First-principles data

| Compound | Symmetry | System | Theory | Mean atomic volume [Å³ per atom] | experimental value |
|---|---|---|---|---|---|
| strontium platinum nickel oxide (Sr2PtNiO6) | R-3 | - | GGA-PBEsol | 11.6 | - |
| cassiterite (SnO2) | - | +1.6% [110] uniaxial strain | HISS | 11.9 | unstrained SnO2 (P42/mnm): volume 11.92 Å³/atom (diffraction) |
| LaTaN2O | Fmmm | biaxially strained by +0.5% in the (100) plane | r²SCAN | 13.2 | - |
| C5H6O2 | P21/c | at 4.5 GPa | rVV10 | 7.2 | C5H6O2 (P21/c) at ambient pressure: volume 9.14 Å³/atom (163 K, diffraction) |
| L12 Pt3Ge | Pm-3m | - | MS-B86bl | 14.9 | - |
| lithium germanide (Li3Ge) | Fm-3m | - | MACE-MPA-0 (machine-learned potential) | 15.1 | - |
| SrPbGe2O6 | Fm-3m | +0.75% [111] uniaxial strain | HSE | 11.2 | - |
| Mn2CoAl | F-43m | +1.5% biaxial strain in the (110) plane | MACE-MPA-0 (machine-learned potential) | 12.0 | - |
| C3H12AlN | R3m | 2 GPa | optB88-vdW | 8.1 | - |
| magnesium ruthenium oxide (MgRuO4) | I41/amd | - | r²SCAN | 12.2 | - |
| Pt-Ag-Cu compound PtAgCu6 | P4/mmm | - | SevenNet-0 (machine-learned potential) | 13.1 | - |
| C18H4I4N4S4 | P-1 | - | rVV10 | 15.7 | - |
| AgInZnSiTe4 | I-4 | - | PET-MAD-S 1.6 (machine-learned potential) | 33.2 | - |
| potassium lanthanum tin oxide (KLaSn2O6) | I-42m | biaxially strained by +2% in the (001) plane | MACE-MPA-0 (machine-learned potential) | 14.0 | - |
| niobium boride (Nb5B6) | Cmmm | +1.5% [010] uniaxial strain | CHGNet 0.3.0 (machine-learned potential) | 11.0 | - |
| titanium zirconium bismuth phosphide (Ti3ZrBi2P2) | P3m1 | - | r²SCAN | 19.6 | - |